First-principles data

crystal & symmetry & method & formation energy [eV per atom] & lab value \\
\hline
calcium zinc oxysulfide (CaZnOS) & P6$_3$mc & r2SCAN meta-GGA & -2.1 & - \\
wurtz-stannite AgCd$_2$GaS$_4$ & - & r2SCAN meta-GGA & -0.7 & - \\
ScHf$_3$N$_2$ & P$\bar{3}$m1 & r2SCAN meta-GGA & -1.3 & - \\
Y5Se4S & I4/mmm & r2SCAN+rVV10 & -2.1 & - \\
Sr$_2$CuGa & R3m & rev-vdW-DF2 & -0.3 & - \\
LaFe$_2$Ge$_2$ & I4/mmm & r2SCAN meta-GGA & -0.4 & - \\
CuCdAlTe$_3$ & I$\bar{4}$2d & r2SCAN+rVV10 & -0.4 & - \\
TbCuSn$_2$ & P4/nmm & r2SCAN meta-GGA & -0.5 & - \\
ReCo$_2$B$_4$ & Immm & r2SCAN meta-GGA & -0.1 & - \\
Ba$_4$FeIrO$_8$ & Cmmm & r2SCAN meta-GGA & -2.3 & - \\
orthorhombic distrontium silicide & - & HSE06 hybrid DFT & -0.4 & formation enthalpy -119.1 kJ/mol (powder, 298 K, Knudsen effusion mass spectrometry and weight loss) \\
Li$_2$Ni$_5$O$_9$ & P1 & r2SCAN meta-GGA & -1.3 & - \\
Sc$_3$CoGa$_5$ & Amm2 & r2SCAN meta-GGA & -0.6 & - \\
Ag$_{25}$Bi$_3$O$_{18}$ & P$\bar{3}$ & r2SCAN+rVV10 & -0.4 & - \\
V$_3$Mo$_2$Ru & Cmmm & r2SCAN meta-GGA & -0.3 & - \\
Ba3NiO5 & I4/mcm & r2SCAN meta-GGA & -2.2 & - \\
TiNiSi-type TiPtGe & - & r2SCAN meta-GGA & -0.8 & - \\
huntite-type terbium gallium borate & - & r2SCAN meta-GGA & -2.6 & - \\
In$_2$F$_3$ & C2/m & r2SCAN+rVV10 & -2.3 & - \\
La2CoGaO6 & C2/m & r2SCAN+rVV10 & -2.8 & - \\
SrMg2O3 & Immm & r2SCAN meta-GGA & -2.9 & - \\
NaLi$_2$Bi & Fm$\bar{3}$m & r2SCAN+rVV10 & -0.6 & - \\
PbCu2O2 & C2/c & r2SCAN+rVV10 & -0.8 & - \\
FeGa$_2$Al$_6$ & P$\bar{6}$2m & r2SCAN+rVV10 & 0.0 & - \\
Hf2Zr2C3O & C2/m & r2SCAN meta-GGA & -1.5 & - \\
Mn$_3$ZnN & Pm$\bar{3}$m & DFT (PBEsol) & -0.3 & - \\
K$_2$Al$_2$Te$_3$S & C2 & r2SCAN+rVV10 & -1.0 & - \\
Ti2ON & P4/mmm & r2SCAN meta-GGA & -2.2 & - \\
MgCd$_4$Te$_5$ & I$\bar{4}$m2 & r2SCAN+rVV10 & -0.6 & - \\
CuAu-ordered InAlAs$_2$ & - & HSE06+D3 & -0.4 & - \\
CaBe$_{13}$ & Fm$\bar{3}$c & r2SCAN meta-GGA & -0.1 & - \\
BaTeS$_3$ & Pnma & HSE06 hybrid DFT & -1.0 & - \\